| Crystal | Symmetry | Case | Functional | Theoretical band gap [eV] | lab value |
|---|---|---|---|---|---|
| Ta2Ti2GeSi | P4mm | +0.75% shear strain between [110] and [001] | DFT (PBEsol) | 0.00 | - |
| SrAsH | R3m | lattice fixed to that of SrPH | B3PW91 | 1.61 | - |
| ordered In₀.₅Al₀.₅P₀.₅Sb₀.₅ | Pmm2 | 0.5 GPa | B3PW91 | 1.27 | - |
| cooperite (PtS) | - | - | r2SCAN meta-GGA | 0.69 | band gap = 0.64 eV (tetragonal, B17, polycrystal, thermal gap, p-type) |
| yttrium gold selenide (YAuSe₂) | R3̄m | - | mBJ | 2.16 | - |
| ordered In₀.₅Al₀.₅P | P4̄m2 | (001) biaxial strain, ε = +1% | HSE06 hybrid DFT | 2.37 | In0.5Al0.5P (zincblende random alloy, F-43m): smallest direct gap = 2.6 eV (film, low-temperature optical absorption) |
| calcium silver phosphide (CaAgP) | P6₃/mmc | - | DFT-LDA | 0.00 | - |
| HfZrP2S2 | Imm2 | - | r2SCAN meta-GGA | 0.00 | - |